We ran HSE06+D3 on monoclinic AuBi7Cu8P16Se48 (#5) and found that its magnetic moment is 0.00 μB per atom. We ran r2SCAN on triclinic As4F30TiY2 (#2) and found that its volume is 14.0 Å³ per atom. When tetragonal NaNb4Se2Ta12W5 (#123) is calculated with r2SCAN, the density is 14.24 g/cm³, the energy above competing phases is 40 meV/atom, the cohesive energy is 7.18 eV/atom and the states at Fermi level is 0.81 per eV per atom. We ran r2SCAN on hexagonal Al3PdTa2 (#194) and found that its volume is 15.3 Å³ per atom. We ran r2SCAN+U on monoclinic CaO6V2 (#12) and found that its shear modulus is 29 GPa and its Young's modulus is 69 GPa. We ran r2SCAN+rVV10 on triclinic ClMoS7Se8Si7 (#1) and found that its formation energy is -0.58 eV per atom. We ran r2SCAN on tetragonal Pt12TaTm3 (#123) and found that its bulk modulus is 216 GPa. When FeAlCrO4 (P4122) is calculated with r2SCAN, the formation energy is -2.44 eV per atom. We ran r2SCAN+rVV10 on hexagonal Ge2Hf (#180) and found that its formation energy is -0.46 eV per atom. Experiment gives Al2MnO4 (Fd-3m) a bulk modulus of 200 GPa (single crystal, Brillouin scattering). We ran r2SCAN+U on galaxite (Al2MnO4) and found that its bulk modulus is 199 GPa. We ran r2SCAN on tetragonal Ge3O12Sn4Ti (#122) and found that its volume is 16.3 Å³ per atom. We ran r2SCAN on CsZr4O3N3 (P21/m) and found that its density is 5.42 g/cm³, its energy above competing phases is 86 meV/atom, its cohesive energy is 6.62 eV/atom and its states at Fermi level is 0.20 per eV per atom.